DFT results

crystal & symmetry & case & experiment & method & remark & result \\
\hline
CaAlSiN3 & Cc & - & - & vdW-DF-cx & - & volume 12 Å^3/atom \\
LiCrGe2O6 & P21/c & - & - & LAK & - & heat of formation -2.1 eV/atom \\
Au2Er & I4/mmm & - & a = 3.665, c = 8.932 Å (CaC2 type) & LAK & - & lattice parameter a 3.760 Å; lattice constant c 9.159 Å \\
GaAgTe2 & I-42d & on the r2SCAN+rVV10 structure & band gap = 1.32 eV (chalcopyrite, 300 K) & r2SCAN with spin-orbit coupling, by independent particles and with the shift to HSE06's gap, where absorption reaches 1 per μm & - & theoretical Eg^opt 1.19 eV \\
WAg2O4 & Pnn2 & - & optical gap = 3.22 eV (at an unstated temperature, on a commercial sample) & HSE06+D3 & - & theoretical VBM–CBM gap 3.3 eV \\
GdAl2 & Fd-3m & - & C11 = 169.3 GPa (4 K, measured elastic constants), C12 = 34.92 GPa (4 K, measured elastic constants) & DFT-HSE06 & - & G_iso 66.4 GPa; Young's modulus (isotropic average) 156 GPa; polycrystalline Poisson's ratio ν 0.178; stiffness matrix element C11 177 GPa; stiffness matrix element C12 32.8 GPa; stiffness matrix element C13 32.8 GPa \\
YbPO4 & I41/amd & - & - & optB86b-vdW & - & spin moment of ytterbium 0.81 μ_B \\
CaZn2 & Imma & - & a = 4.591, b = 7.337, c = 7.667 Å (on the paper's own axes) & rVV10 & - & lattice parameter a 4.572 Å; unit-cell edge length b 7.346 Å; lattice constant c 7.605 Å \\
spinel ZnFe2O4 & Fd-3m & - & a = 8.442 Å (powder X-ray diffraction) & DFT-PBE & - & lattice parameter a 8.493 Å \\
zincblende HgSe & F-43m & - & highest zone-centre phonon = 133 cm⁻¹ (90 K, Raman scattering) & vdW-DF3-opt2 & without LO-TO splitting & maximum zone-center phonon frequency (no LO-TO splitting) 119 cm-1 \\
AlB2-type MgB2 & P6/mmm & - & formation enthalpy = -51.5 kJ/mol, or -0.178 eV/atom (calorimetry) & r2SCAN+D4 & - & heat of formation -0.2 eV/atom \\
Rb2Zn3Se4O12 & P21/c & - & - & revPBE & - & theoretical smallest direct gap 4.19 eV \\
Ba2YCu4O8 & Cmmm & - & - & DFT-r2SCAN & - & spin moment of copper 0.47 μ_B \\
perovskite KMgF3 & Pm-3m & - & refractive index = 1.404 (powder, at 589 nm, grain immersion) & DFT-HSE06 & of the electrons alone, at long wavelengths & refraction index 1.41; birefringence Δn 0.000 \\
rock-salt SmTe & Fm-3m & 4f electrons in the valence & - & DFT-r2SCAN & - & volume 35 Å^3/atom \\
beta-GaS & P63/mmc & - & bulk modulus = 37 GPa & r2SCAN0, Reuss's bound, as under hydrostatic pressure & - & incompressibility 14 GPa \\